Task: estimate the r2SCAN result for Föppl-structure LiO (under +3% shear between [0001] and [11$\bar{2}$0]).
Answer: static k value 8.7

Q: What does PBEsol give for Y2GeO5 (Cmc21) (on the lattice of Bi2GeO5)?
A: The static k value is 17.9.

When Sc2O3 (Ia-3) is measured, the static permittivity is 14.
Q: What does PBEsol give for scandium oxide (Sc$_2$O$_3$) (C2/m)?
A: The static k value is 20.2.

Q: What does PBEsol give for Sr$_2$ZnNAs (P2$_1$/m) (remark: doubtful)?
A: The static k value is 19.0.

Q: What does PBEsol give for potassium palladium hydride (KPd$_2$H) (Fd$\bar{3}$m) (remark: doubtful)?
A: The static k value is 20.6.

Q: What does PBEsol give for hafnium zirconium oxide (HfZr$_2$O$_6$) (Cm)?
A: The static k value is 22.6.

Task: estimate the PBEsol result for Sr6Sb2AsBr3 (C2/m, No. 12) (remark: doubtful).
Answer: static k value 14.6

Task: estimate the PBEsol result for BAl$_4$Sb$_5$ (Cm) (remark: doubtful).
Answer: static k value 14.3

Task: estimate the PBEsol result for Sb$_2$SO$_6$ (C2/c) ((010)-plane biaxial strain: -2.25%, cell clamped out of plane).
Answer: static k value 25.0

Q: What does PBEsol give for Li$_3$Ti$_3$Ir$_3$Sn$_2$Si (Imm2) (remark: doubtful)?
A: The static k value is 31.2.

Q: What does r2SCAN give for beryllium zinc cadmium sulfide (BeZnCd$_4$S$_6$) (Cm)?
A: The static k value is 8.9.

Q: What does r2SCAN give for francium lutetium silver bromide (Fr$_2$LuAgBr$_6$) (Fm$\bar{3}$m)?
A: The static k value is 8.9.

Experimentally, unstrained BaZrO3 (cubic perovskite, Pm-3m) has a static permittivity of 40 (ceramic, 10 K, dielectric spectroscopy).
Q: What does r2SCAN give for cubic BaZrO3 (Pm-3m) (+1% uniaxial strain along [001])?
A: The static k value is 59.7.

Q: What does r2SCAN give for MgZn3TeS2Se (Amm2) (remark: doubtful)?
A: The static k value is 9.2.

Task: estimate the PBEsol result for magnesium indium aluminum oxide (MgInAlO$_4$) (Imma).
Answer: static k value 9.8

Q: What does r2SCAN give for Ge$_3$Se$_4$O$_2$ (P1) (biaxially strained by -1.2% in the (010) plane)?
A: The static k value is 10.5.